PuAu2Si2 (I4/mmm): theory against experiment

### Volume
| source | value | notes |
|---|---|---|
| expt. | 18.42 Å³/atom | diffraction |
| r2SCAN | 18.7 Å³/atom | calculated |